Simulation summary

We ran DFT-HSE06 on the (100) surface of Hg3STe2 (I-4m2) (4.5 Å film) and found that its calculated Eg (direct) is 1.606 eV. We ran MVS on GaIn2P2As (I-4m2) and found that its calculated Eg (direct) is 1.757 eV. When the (100) surface of In2Al3P2As3 (C2) (13.6 Å film) is calculated with DFT-PBEsol, the calculated Eg (direct) is 1.022 eV. We ran DFT-r2SCAN on the (101) facet of tetragonal scheelite bismuth orthovanadate (thickness t = 4.7 Å) and found that its calculated Eg (direct) is 3.487 eV. We ran DFT-HSE06 on cesium monouranate (Cs2UO4) (I4/mmm) and found that its calculated Eg (direct) is 3.897 eV. When the (010) facet of CaRbBrI2 (P2_1/m) (thickness t = 9.2 Å) is calculated with DFT-PBEsol, the calculated Eg (direct) is 3.664 eV. We ran HISS+SOC on the (11-20) surface of CsTiO6I (P312) (7.8 Å film) and found that its calculated Eg (direct) is 4.698 eV. We ran HSE12 on the (100) surface of SrIn2I4 (C2/m) (6.1 Å film) and found that its calculated Eg (direct) is 3.566 eV. We ran HSE12 on a sheet of HfTiSe4 (C2/m) (2 layers) (remark: doubtful: the run may have ended in a false, metastable or unconverged electronic or spin state) and found that its calculated Eg (direct) is 1.004 eV. When the (10-11) facet of potassium trifluorostannate(II) (KSnF3) (R-3) (thickness t = 10.7 Å) is calculated with DFT-PBEsol, the calculated Eg (direct) is 3.668 eV. When thallium metaphosphate (TlPO3) (P2_1/c) is calculated with DFT-HSE06, the calculated Eg (direct) is 5.284 eV. When the (101) surface of PbSnSe2 (P4/nmm) (8.0 Å film) is calculated with DFT-HSE06, the calculated Eg (direct) is 1.303 eV. When a thin film exposing the (110) face of Au4Si (thickness ~8 Å, Cu replacing the outermost Au atoms) is calculated with DFT-HSE06, the calculated Eg (direct) is 0.531 eV. When Ni2TiZrGe2 (R3m) is calculated with DFT (LDA), the calculated Eg (direct) is 0.976 eV. When a sheet of Sn2SSe3 (R-3m) (2 layers) is calculated with HSE06+D3, the calculated Eg (direct) is 1.473 eV. When the (010) facet of Ag2GeTe3 (Cmc2_1) (thickness t = 7.6 Å) is calculated with DFT-HSE06, the calculated Eg (direct) is 1.430 eV. When the (010) facet of ordered In0.5Ga0.5S (P2_1/m) (thickness t = 11.0 Å) is calculated with HISS, the calculated Eg (direct) is 2.374 eV. We ran DFT-HSE06 on the (11-20) surface of CsKCd2Sb2 (P-3m1) (9.6 Å film) and found that its calculated Eg (direct) is 1.417 eV. We ran MVS on a (001) film of BaCaSn (about 10 Å thick) and found that its calculated Eg (direct) is 0.904 eV. We ran HSE06@PBE on the (001) facet of powellite (calcium molybdate) (thickness t = 11.3 Å) and found that its calculated Eg (direct) is 5.194 eV. When bulk CaMoO4 (I41/a) is measured, the band gap is 4.76 eV (single crystal, optical absorption edge). We ran DFT (LDA) on a sheet of RuSe2 (C2/m) (1 layer) and found that its calculated Eg (direct) is 0.541 eV. When the (010) facet of Cd2BeSeTe2 (Imm2) (thickness t = 6.4 Å) is calculated with DFT-HSE06, the calculated Eg (direct) is 1.925 eV. When a 2D form of Pt2Hf3Se10 (C2/m) (2-layer) is calculated with HSEsol, the calculated Eg (direct) is 1.285 eV. We ran DFT (LDA) on PdNa2Se2 (Cmc2_1) and found that its calculated Eg (direct) is 1.089 eV.